Simulation summary

Hf2MnAl3 (R-3m), (21-31) surface | DFT-r2SCAN | WF 3.9 eV
BaZn3 (No. 166), spin polarisation off | DFT-r2SCAN | mass density 5.67 g/cc | cohesive energy Ec 1.84 eV/atom | DOS(EF) 0.56 per eV per atom
In2SiTe6 (No. 8) | r²SCAN+rVV10 | mass density 6.03 g/cc | cohesive energy Ec 2.89 eV/atom | DOS(EF) 0.401 per eV per atom
In2PdSe4 (No. 74) | r²SCAN+rVV10 | net magnetization 0.0 μ_B/atom
NaHF2 (R-3m), (11-20) surface | DFT-r2SCAN | γ_surf 0.3 J m-2
MgO3Tc(0001) slab (No. 161) | DFT-r2SCAN (remark: may be polar) | γ_surf 1.9 J m-2
AlFeLiNb (No. 216) | DFT-r2SCAN | net magnetization 0.2 μ_B/atom
TaZn2 (No. 227), spin polarisation off | DFT-r2SCAN | calculated bandgap energy 0.0 eV
Pt3S2 (R32) | r²SCAN+rVV10 | net magnetization 0.0 μ_B/atom
MgB4 (Pnma) | DFT-r2SCAN | shear modulus 120 GPa | elastic modulus 289 GPa
cubic K2SiH6 (Fm-3m) | DFT-r2SCAN | H2 release energy 0.55 eV per molecule | weight fraction released as H2 in the first step 3.59 %
cadmium selenide(310) slab (No. 211) | r²SCAN+rVV10 | γ_surf 0.2 J m-2
lanthanum dialuminide (No. 74) | DFT-r2SCAN | shear modulus 47 GPa | elastic modulus 113 GPa
Ag2Mn4GeTe3 (P-4m2), (102) surface | r²SCAN+rVV10 | γ_surf 0.4 J m-2
BCuO3 (No. 167) | r²SCAN+U | shear modulus 104 GPa | elastic modulus 262 GPa
Cu2O(SO4) (P43212) | r²SCAN+U | V/N 11 Å3/atom [experimental value: Cu2O(SO4) (C2/m): volume 11.94 Å³/atom (diffraction)]
chalcopyrite lithium thioindate(101) slab (No. 122) | r²SCAN+rVV10 | γ_surf 0.7 J m-2
In2W3N6 (P63/mcm) | the learned potential PET-MAD, at its own relaxed structure and not DFT's | volume after relaxation with a machine learning potential 11.41 Å3/atom | E_f (MLIP energies, MLIP-relaxed geometries) -0.321 eV/atom | ΔE_MLIP vs. competing phases (all phases MLIP-relaxed) 39 meV per atom
N6SiW3 (No. 162) | DFT-r2SCAN | mass density 10.03 g/cc | ΔE vs. competing phases 50 meV per atom | cohesive energy Ec 6.42 eV/atom | DOS(EF) 0.08 per eV per atom
In2Mg4O8 (No. 2) | DFT-r2SCAN | mass density 4.98 g/cc | ΔE vs. competing phases 104 meV per atom | cohesive energy Ec 4.71 eV/atom
antifluorite beryllium carbide | DFT-r2SCAN | formation energy per atom -0.3 eV/atom [experimental value: formation enthalpy -28 kcal/mol (cubic)]
Au2Hf2O5 (No. 12) | DFT-r2SCAN | mass density 10.28 g/cc | ΔE vs. competing phases 149 meV per atom | cohesive energy Ec 6.17 eV/atom
NTi8 (No. 225) | DFT-r2SCAN (remark: the magnetic order is undecided) | largest atom-resolved magnetic moment 0.34 μB | Js 0.00 T | modulus of the electron spin polarization P(EF) 0.00 % | energy gain of the FM state over the most stable alternative spin configuration 0.0 meV per magnetic atom
CrGa3Te6 (No. 12) | r²SCAN+rVV10 | mass density 5.67 g/cc | ΔE vs. competing phases 15 meV per atom | cohesive energy Ec 3.17 eV/atom